Task: estimate the GW (G0W0 from PBEsol) result for cubic LaAlO3 (space group Pm-3m) ((111) plane strained biaxially by -1%).
Answer: computed electronic band gap 4.80 eV
Measurements on unstrained LaAlO3 (perovskite, R-3c) find a band gap of 5.6 eV.

Task: estimate the PBE0@PBE result for trigonal ordered Ge0.25Si0.75O2 (space group P3).
Answer: computed electronic band gap 7.41 eV

Task: estimate the r2SCAN result for Si (space group Ia-3) (at 4.5 GPa).
Answer: computed electronic band gap 0.00 eV
Experiment gives Si (Ia-3) at ambient pressure a band gap of 0.03 eV (far-infrared transmission).

Task: estimate the PBE0@PBE result for trigonal Pb4Nb2O9 (space group P-3m1).
Answer: computed electronic band gap 4.18 eV

Q: What does r2SCAN give for rhombohedral RuRh (space group R-3m) ((11-20) plane strained biaxially by -1.5%)?
A: The computed electronic band gap is 0.00 eV.

Q: What does mBJ give for MgCdHgSe3 (space group P3m1) (-0.8% biaxial strain in the (11-20) plane)?
A: The computed electronic band gap is 1.23 eV.

Q: What does HSE06 give for tetragonal NaBiZr2O6 (space group P4/mmm) (at the lattice parameters of NaBiTi2O6)?
A: The computed electronic band gap is 3.93 eV.

Q: What does r²SCANh give for hexagonal ordered Sc0.5In0.5N (space group P-6m2) (uniaxially strained by +3.6% along [0001], zero transverse strain)?
A: The computed electronic band gap is 1.31 eV.

Task: estimate the GW (G0W0 from PBE) result for cubic MgS (space group Fm-3m) (at the lattice parameters of MgSe).
Answer: computed electronic band gap 3.81 eV

Task: estimate the PBE+U result for tetragonal ordered Hf0.5Zr0.5O2 (space group I-4m2).
Answer: computed electronic band gap 3.91 eV

Q: What does HSE06@PBE give for monoclinic SbPN2Cl4 (space group Cm)?
A: The computed electronic band gap is 3.78 eV.

Q: What does HSE06 give for monoclinic In3SbS2Se4 (space group Cm) (uniaxially strained by +1.5% along [100])?
A: The computed electronic band gap is 0.97 eV.

Task: estimate the HSE06 result for orthorhombic Sr2TiSnO6 (space group Pmm2).
Answer: computed electronic band gap 3.71 eV

Task: estimate the optB88-vdW result for tetragonal LaLuAl2O6 (space group P4/mmm) (external pressure of 10 GPa).
Answer: computed electronic band gap 3.21 eV

Task: estimate the LDA result for LiBaP (space group P-6m2).
Answer: computed electronic band gap 0.50 eV

Task: estimate the LDA+U result for Na3FeO4 (space group Pmn21) (+1.6% biaxial strain in the (001) plane, other dimensions held).
Answer: computed electronic band gap 0.36 eV

Task: estimate the HSE06@PBE result for orthorhombic GaAl2Sb3 (space group Imm2).
Answer: computed electronic band gap 1.26 eV

Task: estimate the PBE0 result for PbAl2ZrO6 (space group I-42m).
Answer: computed electronic band gap 3.75 eV

Q: What does LDA give for cubic ScGe2TaO6 (space group Fm-3m)?
A: The computed electronic band gap is 1.69 eV.

Q: What does LDA give for BaSe3 (space group P-421m) (+1.5% uniaxial strain along [100])?
A: The computed electronic band gap is 0.79 eV.
As measured, unstrained BaSe3 (P-421m) has a band gap of 1.6 eV (powder, optical absorption edge).

Task: estimate the PBEsol result for a 2D sheet of MnBi2Te4 (biaxial in-plane strain ε = +1%).
Answer: computed electronic band gap 0.64 eV

Task: estimate the TPSS result for a 2D sheet of PdSeO3.
Answer: computed electronic band gap 1.31 eV

Task: estimate the HSEsol result for Hf3S4Se2 (space group P-3m1) (+0.75% shear strain between [0001] and [1-100]).
Answer: computed electronic band gap 0.71 eV

Task: estimate the r²SCAN+D3(BJ) result for monoclinic Mg2ZnCl6 (space group C2/m).
Answer: computed electronic band gap 5.36 eV

Q: What does LDA give for trigonal Cd6SeSTe4 (space group P3) (uniaxially strained by +2.4% along [1-100], zero transverse strain)?
A: The computed electronic band gap is 0.24 eV.

Task: estimate the PBE+D3 result for tetragonal In2Al5As7 (space group I-4m2).
Answer: computed electronic band gap 1.11 eV

Q: What does HSE06@PBE give for ferroelectric LiTaO3 (uniaxially strained by -0.75% along [11-20])?
A: The computed electronic band gap is 5.63 eV.
Experimentally, unstrained LiTaO3 (R3c) has a band gap of 4.7 eV.

Task: estimate the r2SCAN result for hexagonal La2SnN2S2 (space group P-6m2).
Answer: computed electronic band gap 0.00 eV

Task: estimate the PBE result for δ-MoN (space group P63mc) (-3.6% biaxial strain in (0001), no Poisson relaxation).
Answer: computed electronic band gap 0.00 eV
Experiment gives unstrained MoN (hexagonal, ordered, P63mc) a band gap of 0 eV (a metal, no gap).

Q: What does PBE give for tetragonal Pb2Al (space group I4/mmm)?
A: The computed electronic band gap is 0.00 eV.

Q: What does WC give for rutile TiO2 (uniaxially strained by +0.75% along [001])?
A: The computed electronic band gap is 1.77 eV.
Experiment gives unstrained TiO2 (rutile, P42/mnm) a band gap of 3.0 eV.

Task: estimate the PBE result for tetragonal ordered Hf0.25Zr0.75Se2 (space group I-42m).
Answer: computed electronic band gap 0.46 eV